DFT results

Sulfur substituting for nitrogen (S_N) (next to 2 Hf, 1 Ti and 3 Zr) in HfZr2TiN4 [P2/m, No. 10] (with 6.25% sulfur) was studied in PBEsol, where its density of states within about 0.4 eV of the Fermi level equals 0.370 states/eV per atom.
Within PBE+D3(BJ), P substituting for Se in W2S3Se [P3m1] (1 in 4) is found to have a substitution energy of 1.22 eV.
The (110) facet of Sn3Si [I-42d, No. 122] (11.2 Å thick layer) was studied in LDA (remark: doubtful: it includes the strain energy of another functional's geometry), where its surface energy equals 0.57 J/m2.
The (11-20) facet of CdZnTe2 [R3m, No. 160] (6.8 Å thick layer) was studied in PW91, where its electron affinity equals 3.65 eV.
Within AM05, the (110) facet of TaTiC2 [P4/mmm, No. 123] (6.6 Å thick layer) (remark: doubtful: it includes the strain energy of another functional's geometry) is found to have a surface energy of 1.81 J/m2.
Within PBE, copper [Fm-3m, No. 225] (remark: doubtful) is found to have a density of states within about 0.4 eV of the Fermi level of 0.293 states/eV per atom.
Ga2Al2GeO8 [C2/m, No. 12] was studied in WC (remark: doubtful: it includes the strain energy of another functional's geometry), where its formation energy equals -2.29 eV/atom.
A neutral vacant germanium site (Va_Ge) in zinc-blende SiGe [F-43m, No. 216] (54 atoms per supercell) was studied in r2SCAN, where its mean outward shift of the defect site's first shell of neighbours equals -0.167 Å and its largest shift of a host atom equals 0.167 Å.
Within PBE, the (110) facet of B2 CoTi [Pm-3m, No. 221] (10.5 Å thick layer) is found to have a density of states within about 0.2 eV of the Fermi level of 0.844 states/eV per atom, a spin polarisation near the Fermi level of 27.41 % and a largest spin moment on one atom of 0.788 μB.
Experimentally, SnSSe (alloy, P-3m1) has a band gap of 1.59 eV (nanostructure, diffuse reflectance). SnSSe [P3m1, No. 156] was studied in r2SCAN0, where its theoretical widest gap near the Fermi level equals 2.206 eV and its theoretical gap between filled and empty levels equals 2.206 eV.
Within MACE-MPA-0 (machine-learned potential), Cs2PdC2 [P-3m1, No. 164] is found to have a formation energy of -0.03 eV/atom.
As measured, Si (Fd-3m) has a volume of 20.02 Å³/atom (298 K, diffraction). Within PBE, diamond cubic Si [Fd-3m] is found to have a volume of 20.5 Å³/atom.
zinc-blende cadmium(II) sulfide [F-43m, No. 216] was studied in PET-OMAD-S+D3(BJ) (machine-learned potential), where its highest zone-centre vibration of the computed cell equals 304.8 cm⁻¹.
Within PBEsol, a sheet of ZrSn2Se5S is found to have a theoretical band gap of 0.31 eV.
Within PBEsol, lead substituting for gallium (Pb_Ga) (next to 3 P and 1 Sb) in In2Ga2PSb3 [R3m, No. 160] (with 25% lead) is found to have a lattice constant a of 4.446 Å, a lattice constant c of 43.34 Å, a mean distance from the doped site to its 4 nearest neighbours of 2.767 Å and a change in volume per atom of 5.254 %.
In the lab, SrCl2 (Fm-3m) shows a volume of 28.30 Å³/atom (diffraction). Within PBE+D4, strontium chloride [P-62m, No. 189] (remark: doubtful: the cell isn't fully relaxed) is found to have a volume of 25.8 Å³/atom.